First-principles data

[PBE] MgPb4SnS6 [P2/m], (110) slab, 7.2-Å-thick slab: electron affinity = 3.67 eV
[r2SCAN] diamond-cubic Ge [Fd-3m], (111) slab, 13.3 Å thick hydrogen-passivated film: electron affinity = 4.08 eV
[HSE06@PBE] 2H β-GaSe, 2D sheet, N = 2 layers: electron affinity = 3.60 eV; vs lab value: GaSe (phase not stated): electron affinity 3.35 eV
[PBEsol] Be3ZnS2Se2 [R3m], (11-20) surface, 9.0 Å film: electron affinity = 3.84 eV
[RPBE] HfSTe, 2D sheet (remark: doubtful): electron affinity = 4.66 eV
[PBEsol] WS2, neutral antisite S on the W sublattice (S_W) in a sheet, 36-atom simulation cell: electron affinity = 4.82 eV
[LDA] ordered AlP0.4As0.6 [I-4m2], (100) slab, 5.9-Å-thick slab: electron affinity = 5.17 eV
[PBEsol] wurtzite ZnS [P63mc], (10-10) surface, 9.8 Å film: electron affinity = 3.67 eV; vs lab value: ZnS (cubic, F-43m): electron affinity 3.9 eV (298 K)
[LDA] wurtzite MgTe, (11-20) slab, 11.4-Å-thick slab: electron affinity = 3.64 eV
[PBEsol] TiSiC2 [P6_3mc], (11-20) slab, 4.8-Å-thick slab: electron affinity = 4.15 eV
[PBEsol] zinc-blende InP [F-43m], (110) surface, 10.4 Å film: electron affinity = 4.21 eV; vs lab value: electron affinity 4.4 eV ((110) face, derived from the photoelectric threshold)
[PBEsol] SrPbHf2O6 [I-42m], (100) surface, 11.4 Å film: electron affinity = 2.78 eV
[HSE06@PBE] rutile-type SiO2, (110) slab, 5.9-Å-thick slab: electron affinity = 3.34 eV; vs lab value: SiO2 (amorphous): electron affinity 0.9 eV (300 K, approximate)
[optB88-vdW] Mg3P2 [P-3m1], (0001) surface, 13.0 Å film: electron affinity = 2.35 eV
[LDA] NaCl, (001) film, about 14 Å thick, with Ag for the outermost Na: electron affinity = 4.23 eV
[r2SCAN] zinc-blende BeS [F-43m], (110) slab, 5.2-Å-thick slab: electron affinity = 4.02 eV
[PBE+D3] wurtzite GaAs [P63mc], (11-20) surface, 10.0 Å film: electron affinity = 3.85 eV; vs lab value: GaAs (F-43m): electron affinity 4.05 eV (revised for more recent band gap values)
[r2SCAN] GeSiN2O [P2_1], (001) slab, 9.6-Å-thick slab: electron affinity = 3.56 eV
[PBEsol] SnPb2Ge3Se6, sheet (remark: doubtful): electron affinity = 3.85 eV
[HSE06@PBE] ordered Hf0.5Zr0.5O2 [Pmmn], (010) slab, 5.4-Å-thick slab: electron affinity = 1.52 eV
[PBEsol] MgZn2O3 [Imm2], (010) slab, 19.4-Å-thick slab: electron affinity = 4.72 eV
[PBE+D3(BJ)] Ga3SeS2 [C2/m], 2D sheet, N = 3 layers: electron affinity = 4.05 eV
[r2SCAN] ordered Cd0.5Hg0.5Te [R3m], (11-20) slab, 9.4-Å-thick slab: electron affinity = 4.07 eV
[LDA] ordered PbTe0.5S0.5 [R-3m], (11-20) slab, 10.9-Å-thick slab: electron affinity = 4.56 eV